DFT results

With PBEsol, we obtain for Y2HfP3 [P-3m1] a density of states within about 0.4 eV of the Fermi level of 0.256 states/eV per atom.
Calculations on LuSc3CS3 [Amm2] with TM yield a density of states within about 0.4 eV of the Fermi level of 0.315 states/eV per atom.
Calculations on the Ga_Cu defect (6-fold site) in η-carbide-type Ti3Cu3O (1 in 12) with PBEsol yield a density of states within about 0.4 eV of the Fermi level of 0.884 states/eV per atom.
Calculations on the V_Al^{0} defect (9-fold site) in FeAl3Si2 [I4cm] (24-atom cell) with PBEsol yield a density of states within about 0.4 eV of the Fermi level of 0.365 states/eV per atom.
Calculations on the Se_S defect in Ti2InS [R3m] (1 in 7) with HSE06 yield a density of states within about 0.4 eV of the Fermi level of 0.534 states/eV per atom.
Calculations on the Sn_Zn defect (next to 8 Mg and 4 Zn) in Mg5Zn3 [C2/m] (1 in 12) with PBEsol yield a density of states within about 0.4 eV of the Fermi level of 0.345 states/eV per atom.
With HSE06, we obtain for the V_Sr^{0} defect in BaSrMg4 [F-43m] (24-atom cell) a density of states within about 0.4 eV of the Fermi level of 0.749 states/eV per atom.
With PBEsol, we obtain for the H_O defect (site 2 of 4) in SrCaRu2O6 [Amm2] (1 in 18) a density of states within about 0.4 eV of the Fermi level of 0.676 states/eV per atom.
With r2SCAN-L, we obtain for tetragonal manganese mononitride a density of states within about 0.4 eV of the Fermi level of 0.367 states/eV per atom and a largest spin moment on one atom of 3.390 μB. As measured, MnN (theta-MnN, tetragonally distorted NaCl type, I4/mmm) has an ordered moment of 3.3 μB (for Mn, 300 K, neutron powder diffraction).
With r2SCAN+rVV10, we obtain for the Li_i^{0} defect in NbW3Se5Te3 [P3m1] (36-atom cell) a density of states within about 0.4 eV of the Fermi level of 0.312 states/eV per atom.
Calculations on the V_Ti^{0} defect (site 1 of 3) in titanium sesquisulfide [P-31c] (40-atom cell) with r2SCAN+D3(BJ) yield a density of states within about 0.4 eV of the Fermi level of 0.494 states/eV per atom.
With PBEsol, we obtain for the In_i^{0} defect in Y3IrPtAgIn3 [P3] (27-atom cell) a density of states within about 0.4 eV of the Fermi level of 0.498 states/eV per atom.
Calculations on Ti3Co4Zn [R-3m] with r2SCAN yield a density of states within about 0.4 eV of the Fermi level of 0.410 states/eV per atom, a spin polarisation near the Fermi level of 59.29 % and a largest spin moment on one atom of 1.136 μB.
Calculations on the W_Mo defect (site 2 of 4) in TaMo15 [Pm-3m] (1 in 30) with r2SCAN yield a density of states within about 0.4 eV of the Fermi level of 0.546 states/eV per atom.
With HISS, we obtain for the S_Sn^{0} defect in CdSnS2 [P4/mmm] (32-atom cell) a density of states within about 0.4 eV of the Fermi level of 0.163 states/eV per atom.
Calculations on Mn4C [Pm-3m] with r2SCAN yield a density of states within about 0.4 eV of the Fermi level of 0.739 states/eV per atom, a spin polarisation near the Fermi level of -29.40 % and a largest spin moment on one atom of 4.000 μB.